Calculated properties

Compound, Space group, System, Theory, Result, measured
ScNi2B2, I4/mmm, -, r2SCAN, shear elastic modulus 121 GPa; tensile modulus 306 GPa, -
Ba3O16Pb3V4, R-3m, -, r2SCAN, crystallographic density Dx 6.27 g cm⁻³; formation energy with respect to competing phases 20 meV/atom; atomisation energy per atom 5.62 eV per atom, -
GaLiMo2O8, P-1, -, r2SCAN, magnetic moment 0.0 Bohr magnetons per atom, -
LaPPt, P63/mmc, spin-unpolarized, r2SCAN, shear elastic modulus 50 GPa; tensile modulus 132 GPa, -
CaLu2O4, P2/m, -, r²SCANh, volume per atom 15 Å³ per atom, CaLu2O4 (Pnma): volume 13.29 Å³/atom (diffraction)
La2MgMoO6, P-1, -, r²SCAN+U, calculated minimum direct band gap 1.58 eV, -
LaMn4Sb12, Im-3, -, r2SCAN, magnetic moment 0.0 Bohr magnetons per atom, -
Al3Gd2Zn, P63/mmc, -, PBE, volume per atom 20 Å³ per atom, -
KPb2S3Tl, C2, -, r²SCAN+rVV10, volume per atom 28 Å³ per atom, -
Al3O2, P-3m1, -, r2SCAN, crystallographic density Dx 3.29 g cm⁻³; formation energy with respect to competing phases 165 meV/atom; atomisation energy per atom 5.33 eV per atom; DOS at the Fermi level 0.09 per eV per atom, -
In2O7SrTa2, I4/mmm, -, r²SCAN+rVV10, calculated energy band gap 1.6 eV, -
Al4Co2Cs3F21, Cmcm, -, r²SCAN+rVV10, max. atomic moment 3.02 μB; net magnetization 0.00 T; energy change from FM to the most stable non-FM ordering -26 meV per magnetic atom, -